Calculated properties

crystal	symmetry	functional	remark	spin magnetic moment of Ir [μB]	experiment
honeycomb lithium iridate	-	r²SCAN0	-	0.53	ordered moment 0.4 μB (for Ir, 5.9 K, neutron powder diffraction)
cubic perovskite barium iridium trioxide	-	revTPSS	-	0.00	-
HoIr	Pm-3m	r²SCAN+D3	4f moments left out	0.18	-
iridium(IV) oxide	P4_2/mnm	revPBE+D3	-	0.00	-